Simulation summary

| formula | space group | system | method | remark | result | experimental value |
|---|---|---|---|---|---|---|
| GaSn$_{2}$ | Fm$\bar{3}$m | same cell size and shape as AgSn$_{2}$ | PBEsol | doubtful | density of electronic states g(E) within roughly 0.2 eV on either side of the Fermi level 0.637 states/eV per atom; average band velocity magnitude at E$_{F}$ 10.04 10⁵ m/s | - |
| AgMo | R$\bar{3}$m | - | r2SCAN | - | density of electronic states g(E) within roughly 0.2 eV on either side of the Fermi level 0.711 states/eV per atom; energy difference ΔE with respect to the P21/m phase 130.6 meV atom⁻¹ | - |
| ordered Ge$_{1.5}$Si$_{1.5}$N$_{4}$ | C2 | - | LDA | doubtful | hole effective mass (harmonic mean over directions) 1.329 m_e | - |
| Fe$_{3}$Ni$_{3}$Pt$_{2}$ | Pmmm | ε$_{biax}$ = +0.5% in the (010) plane | PBE | - | net magnetization 1.42 μB per atom | - |
| stannite-type Cu$_{2}$GeHgS$_{4}$ | - | ε$_{biax}$ = +1.5% in the (001) plane | r2SCAN | - | volume per atom 20.1 Å³ per atom | unstrained Cu2GeHgS4 (I-42m): volume = 19.84 Å³/atom (diffraction) |
| Ba3ZrTi2O9 | P4/mmm | -1.5% biaxial strain in the (100) plane | PBEsol | - | volume per atom 13.0 Å³ per atom | - |
| ordered Mg$_{0.5}$Zn$_{0.5}$Se | R$\bar{3}$m | - | PBE | - | electron effective mass 0.21 m_e | - |
| AgCoCuSn | F$\bar{4}$3m | - | LDA | - | net magnetization 0.00 μB per atom | - |
| R-Nb$_{2}$O$_{5}$ | - | - | MACE-MPA-0 (machine-learned potential) | doubtful: it includes the strain energy of another functional's geometry | energy difference ΔE with respect to the C2/c phase -25.43 meV atom⁻¹ | - |
| FeMn$_{2}$Ni$_{4}$Pt | Pmm2 | ε$_{biax}$ = +1.5% in the (010) plane | r2SCAN | - | net magnetization 1.65 μB per atom | - |
| C54 Si$_{2}$Ti | - | ε$_{biax}$ = -3% in the (010) plane | r2SCAN | - | volume per atom 13.2 Å³ per atom | unstrained Si2Ti (Fddd): volume = 14.14 Å³/atom (diffraction) |
| ordered W$_{0.5}$Mo$_{0.5}$Se$_{1.25}$Te$_{0.75}$ | P3m1 | - | PET-OMat-S+D3(BJ) (machine-learned potential) | - | bulk modulus K 54 GPa | - |